fergusonite LaNbO4 (C2/c): theory against experiment

Band gap: calculated: revPBE+D3 4.17 eV; BLYP 4.08 eV; GW (G0W0 from r2SCAN) 5.84 eV; GGA-PBE 3.64 eV; PBE0 6.21 eV; r2SCAN+SOC 4.30 eV; r²SCAN 4.32 eV; M06 6.07 eV; GGA-PBEsol 3.62 eV; DD-RSH-CAM with spin-orbit coupling 6.43 eV; HSEsol 5.18 eV; LDA 3.56 eV; mTASK 4.88 eV; HSE 5.36 eV | measured: 4.35 eV (monoclinic fergusonite, powder, UV-vis diffuse reflectance)